## Zn₄SSe₂Te [P3m1]
SevenNet-0 (machine-learned potential) results
GH: 19.41 GPa
VRH-averaged elastic modulus E: 52.12 GPa
elastic modulus C11: 81.72 GPa
elastic modulus C12: 46.32 GPa
elastic modulus C13: 36.23 GPa
elastic modulus C33: 95.71 GPa

## zinc blende ZnTe
Stillinger-Weber (force field) results
GH: 19.99 GPa
VRH-averaged elastic modulus E: 53.04 GPa
elastic modulus C11: 72.97 GPa
elastic modulus C12: 40.18 GPa
elastic modulus C44: 22.81 GPa
polycrystalline Poisson's ratio ν (Hill average): 0.327
observed: shear modulus = 23.5 GPa, Young's modulus = 64 GPa (zincblende, isotropic polycrystal average), C11 = 71.3 GPa (300 K), C12 = 40.9 GPa (cubic), C44 = 31.15 GPa (cubic, single crystal, 298 K), Poisson's ratio = 0.31

## wurtzite InAs
DFT-PBEsol results
remark: doubtful
GH: 24.09 GPa
VRH-averaged elastic modulus E: 63.13 GPa
elastic modulus C11: 89.28 GPa
elastic modulus C12: 44.94 GPa
elastic modulus C13: 30.45 GPa
elastic modulus C33: 108.3 GPa
observed: InAs (F-43m): shear modulus = 28 GPa, Young's modulus = 76 GPa (polycrystal)

## K₂Ag₂SeTe [P4mm]
DFT-PBEsol results
GH: 13.63 GPa
VRH-averaged elastic modulus E: 35.35 GPa
elastic modulus C11: 56.91 GPa
elastic modulus C12: 9.04 GPa
elastic modulus C13: 21.28 GPa

## Fe₈Co₇Ni [P4/mmm]
MACE-MPA-0 (machine-learned potential) results
GH: 99.74 GPa
VRH-averaged elastic modulus E: 257.2 GPa
elastic modulus C11: 285.7 GPa
elastic modulus C12: 164.5 GPa
elastic modulus C13: 163.5 GPa
elastic modulus C33: 276.5 GPa

## gray Se
DFT-PBEsol results
remark: doubtful: it relaxed to a cell whose proportions differ from the given one's by over 8%
GH: 19.73 GPa
VRH-averaged elastic modulus E: 48.27 GPa
elastic modulus C11: 37.14 GPa
elastic modulus C12: 10.35 GPa
elastic modulus C13: 28.76 GPa
observed: shear modulus = 9 GPa, Young's modulus = 23.4 GPa (hexagonal, isotropic average of single-crystal elastic constants, ultrasonics), C11 = 19.8 GPa (single crystal), C12 = 7.1 GPa (hexagonal, single crystal, 300 K), C13 = 20.2 GPa (at room temperature, on a single crystal)

## wurtzite SiGe [P6₃mc]
GFN1-xTB (tight binding) results
GH: 37.49 GPa
VRH-averaged elastic modulus E: 96.56 GPa
relative total energy (P6̄m2 phase taken as zero): 13.42 meV per atom
polycrystalline Poisson's ratio ν (Hill average): 0.288
Vickers hardness (empirical model): 5.661 GPa

## Nb₂CrSi₆ [C222]
PET-OMat-S (machine-learned potential) results
GH: 121.1 GPa
VRH-averaged elastic modulus E: 295.8 GPa
polycrystalline Poisson's ratio ν (Hill average): 0.222
longitudinal wave velocity of the polycrystalline aggregate: 7.922 km s⁻¹
speed of sound (shear waves, polycrystal): 4.738 km s⁻¹
Debye temperature from elastic constants: 649.2 K